At the r²SCAN level, Y3Cu4Ge4 in Immm, no. 71 shows a V/N of 18.1 Å3/atom.
At the r²SCAN level, Fe3Co3Si2 in Pmmm shows an electron occupation of the 3d subshell per iron atom of 6.8, an occupied Fe 3d band center relative to the Fermi level of -2.92 eV, an electron occupation of the 3d subshell per cobalt atom of 7.9, an occupied Co 3d band center relative to the Fermi level of -2.51 eV, an electron occupation of the 3p subshell per silicon atom of 3.1 and an occupied Si 3p band center relative to the Fermi level of -5.03 eV.
At the r²SCAN level, BaNbF6 in C2/m, no. 12 shows a fully spin-polarised energy range at the top of the valence band of 5.01 eV and an energy separation between the spin-up and spin-down conduction band minima of 0.44 eV.
At the r2SCAN+rVV10 level, RbAlS3 in Cc shows an elastic constant C11 of 21.7 GPa, an elastic constant C12 of 15.9 GPa, an elastic constant C13 of 11.3 GPa, an elastic constant C22 of 31.7 GPa, an elastic constant C23 of 11.4 GPa and an elastic constant C33 of 64.5 GPa.
At the r²SCAN level, HfCo2Au in P4/mmm, no. 123 shows a mean atoms-in-molecules (AIM) charge on Hf of 1.67 e, a mean atoms-in-molecules (AIM) charge on Co of -0.26 e and a mean atoms-in-molecules (AIM) charge on Au of -1.14 e.
According to r²SCAN, Ag7Ga2Al2 in Imm2, no. 44 has a V_zz(Ga) of 4.37 ×10²¹ V/m², a η_Q(Ga) of 0.86, a modulus of the gallium nuclear quadrupole coupling e²Qq/h of 18.1 MHz and a highest ν_NQR(Ga) of 10.1 MHz.
According to r2SCAN+rVV10, WMoSe4 in P-3m1, no. 164 has a ΔE_f of -0.68 eV per atom.
At the r2SCAN+rVV10 level, C2H14N2O16P4Sc2 in P2/c, no. 13 shows an electron occupation of the 2p subshell per nitrogen atom of 3.9, an occupied N 2p band center relative to the valence band maximum of -6.87 eV, an electron occupation of the 1s subshell per hydrogen atom of 0.5, an occupied H 1s band center relative to the valence band maximum of -6.19 eV, an electron occupation of the 3d subshell per scandium atom of 1.1 and an occupied Sc 3d band center relative to the valence band maximum of -3.24 eV.
According to r²SCAN, Sc5ZrAl6 in Immm, no. 71 has an electron occupation of the 3d subshell per scandium atom of 2.0, an occupied Sc 3d band center relative to the Fermi level of -1.99 eV, an electron occupation of the 4d subshell per zirconium atom of 3.3, an occupied Zr 4d band center relative to the Fermi level of -2.14 eV, an electron occupation of the 3p subshell per aluminum atom of 2.3 and an occupied Al 3p band center relative to the Fermi level of -2.88 eV.
At the r2SCAN+rVV10 level, Fr2NaGdCl6 in Fm-3m shows a theoretical direct band gap of 4.41 eV and a theoretical fundamental gap including spin–orbit effects of 4.24 eV.
In experiments on ZrAl3 (D023 tetragonal (tI16), I4/mmm), the formation enthalpy is -206.4 kJ/mol (298 K, solution calorimetry in liquid Al). At the r²SCAN level, ZrAl3 (zirconium trialuminide) in Pmmn, no. 59 shows a ΔE_f of -0.48 eV per atom.
According to r²SCAN, Rh2Zn11 in I-43m has a Rh–Zn nearest-neighbor distance of 2.58 Å and a distance between nearest zinc atoms of 2.59 Å.